First-principles data

crystal, space group, system, lab value, functional, remark, result
KNaSbH, No. 156, -, -, DFT-PBEsol, -, bulk modulus 15 GPa
CaTa₂O₆, No. 123, -, CaTa2O6 (Pnma): volume = 12.41 Å³/atom (diffraction), hybrid DFT (HSE06), -, V/N 13.4 A^3/atom
Ba₂PCl, No. 166, -, -, DFT-PBEsol, without LO-TO splitting, ω_max(Γ) 222 1/cm
Al₃NPAs, No. 156, -, -, DFT (r2SCAN), -, lowest zone-centre optic mode frequency (negative when imaginary) 86.27 1/cm
KIn₂Br₃, No. 71, -, -, DFT (r2SCAN), -, "orientationally averaged electronic relative permittivity εr,∞ 4.380; orientationally averaged refractive index in the long-wavelength limit 2.093"
Pd₉Al₂Cd, No. 164, -, -, MS-B86bl, -, formation energy per atom -0.51 eV atom⁻¹
LaTiC, No. 59, -, -, hybrid DFT (HSE06), -, calculated bandgap 0.00 eV
chalcopyrite MgSiAs₂, No. 122, +1.5% isotropic strain within the (001) plane, -, SevenNet-l3i5+D3(BJ) (machine-learned potential), -, lowest zone-centre optic mode frequency (negative when imaginary) 69.94 1/cm
SrAuPdSi2, I-4m2, -, -, DFT-PBEsol, -, DOS near EF (about ±0.2 eV) 0.452 states/eV per atom; shear modulus (VRH average) 48.13 GPa; Young's modulus (Voigt–Reuss–Hill average) 125.1 GPa; single-crystal elastic constant C11 170.9 GPa; single-crystal elastic constant C12 51.87 GPa; single-crystal elastic constant C13 80.15 GPa
SrAuCuGe₂, No. 119, +2.25% isotropic strain within the (001) plane, -, hybrid DFT (HSE06), without LO-TO splitting, ω_max(Γ) 220 1/cm
NiWF₆, No. 148, -, -, DFT-PBEsol, -, formation energy per atom -2.10 eV atom⁻¹
HfZrCN, No. 123, -, -, hybrid DFT (HSE06), -, calculated bandgap 0.00 eV
AuCu4Sb, F-43m, -, -, DFT (r2SCAN), -, V/N 14.4 A^3/atom
Mg₄PdAl, No. 97, -, -, BEEF-vdW, -, calculated bandgap 0.00 eV
La2Br4ICl, Amm2, +2.4% shear strain between [010] and [100], -, M05, -, calculated lowest direct bandgap 4.349 eV
LiY₂AuO₂Te₂, No. 115, -, -, hybrid DFT (HSE06), -, V/N 19.7 A^3/atom
NaAlSe₂, No. 166, -, -, hybrid DFT (HSE06), -, calculated bandgap 2.45 eV
ZnAl₂Se₄, No. 121, +1% isotropic strain within the (110) plane, -, PET-MAD-S 1.6+D3(BJ) (machine-learned potential), -, elastic strain energy 1.710 meV per atom; mean in-plane stress σ∥ (positive = tensile) 1.115 GPa
MgTiCuZn, No. 216, -, -, WC, -, DOS near EF (about ±0.2 eV) 0.518 states/eV per atom; average Fermi velocity 4.304 10⁵ m/s
ZrAu₅P, No. 123, -, -, hybrid DFT (HSE06), -, calculated bandgap 0.00 eV
Ca₂HgO₃, No. 166, -, -, SCAN+rVV10, -, CBM effective mass 0.77 m_0
SrAg₂GeS₄, No. 23, -, -, hybrid DFT (HSE06), -, lowest zone-centre optic mode frequency (negative when imaginary) 40.39 1/cm
Li4Ba2Ca2SbAs3, Cm, -, -, DFT (r2SCAN), -, formation energy per atom -1.18 eV atom⁻¹
KRbNa2ZrS3Se, Cm, -, -, DFT (r2SCAN), -, mass density 2.239 g cm⁻³; average nearest-neighbor distance 2.687 Å; lattice parameter a 9.508 Å; b-axis lattice constant 10.04 Å; c lattice constant 7.828 Å; interaxial angle β in the conventional cell 119.8 deg
SrCu₂Al₃, No. 191, -, -, PET-OMAD-S (machine-learned potential), -, formation energy per atom -0.29 eV atom⁻¹
NbRu₂Cu, No. 123, -, -, hybrid DFT (HSE06), -, lowest zone-centre optic mode frequency (negative when imaginary) 144.8 1/cm
Ti₂W, No. 139, -1.5% isotropic strain within the (001) plane, -, HISS, -, V/N 16.6 A^3/atom
SnC, No. 136, +1% uniaxial strain parallel to [001], -, r2SCAN+D3(BJ)-ATM, -, calculated lowest direct bandgap 1.221 eV
HfZrVN₂, No. 160, -, -, DFT (r2SCAN), -, formation energy per atom -1.41 eV atom⁻¹
ScInTe2, P63/mmc, -, -, HSE03, -, calculated bandgap 0.00 eV
Sc₃Ru₂Ni, No. 123, -, -, SevenNet-0 (machine-learned potential), -, bulk modulus 119 GPa
Li₂BaBiP, No. 107, -, -, DFT-PBEsol, -, formation energy per atom -0.73 eV atom⁻¹